rVV10 gives 3R-MoS2 (R3m) (-2% uniaxial strain along [1-100]) (remark: without LO-TO splitting) a highest Γ-point phonon frequency of 444 cm-1. As measured, unstrained MoS2 (P63/mmc) has a highest zone-centre phonon of 470 cm⁻¹ (300 K, infrared reflectivity). PBEsol predicts that AsB6P2Sb3 (P3m1) (remark: without LO-TO splitting) has a highest Γ-point phonon frequency of 747 cm-1. PBEsol gives Ru2VZn (Fm-3m) (at 10 GPa) (remark: without LO-TO splitting) a highest Γ-point phonon frequency of 256 cm-1. r2SCAN predicts that Pd6Sc4TiV (C2/m) (remark: doubtful; without LO-TO splitting) has a highest Γ-point phonon frequency of 248 cm-1. HSE06 predicts that Cs2LiSb (F-43m) (remark: without LO-TO splitting) has a highest Γ-point phonon frequency of 144 cm-1. r2SCAN gives AlAs2Bi3In4 (Imm2) (remark: without LO-TO splitting) a highest Γ-point phonon frequency of 300 cm-1. PBEsol predicts that NbPt3 (P4/mmm) (remark: without LO-TO splitting) has a highest Γ-point phonon frequency of 234 cm-1. SevenNet-l3i5 (machine-learned potential) predicts that As3PSiSnZn2 (P1) (remark: without LO-TO splitting) has a highest Γ-point phonon frequency of 410 cm-1. r2SCAN predicts that GaInS2Se (Cm) (+2.25% biaxial strain in the (001) plane) (remark: without LO-TO splitting) has a highest Γ-point phonon frequency of 322 cm-1. HISS predicts that MoNNb (P4/nmm) (remark: without LO-TO splitting) has a highest Γ-point phonon frequency of 626 cm-1. r2SCAN predicts that CdIn2O6Si (R3) (+2.25% biaxial strain in the (0001) plane) (remark: without LO-TO splitting) has a highest Γ-point phonon frequency of 673 cm-1. r2SCAN gives As2BaCdSr (Cmc21) (remark: without LO-TO splitting) a highest Γ-point phonon frequency of 175 cm-1. PET-OMAD-S (machine-learned potential) gives La2Pd2SnAs (P-6m2) (remark: without LO-TO splitting) a highest Γ-point phonon frequency of 208 cm-1. r2SCAN gives B4N2PAs (P3m1) (remark: without LO-TO splitting) a highest Γ-point phonon frequency of 1002 cm-1. PBEsol predicts that Cu2Sn2Sr (C2/m) (-1% uniaxial strain along [001]) (remark: without LO-TO splitting) has a highest Γ-point phonon frequency of 213 cm-1. SevenNet-0 (machine-learned potential) predicts that AlAs4GaInV (Pm) (+2.4% uniaxial strain along [100]) (remark: without LO-TO splitting) has a highest Γ-point phonon frequency of 287 cm-1.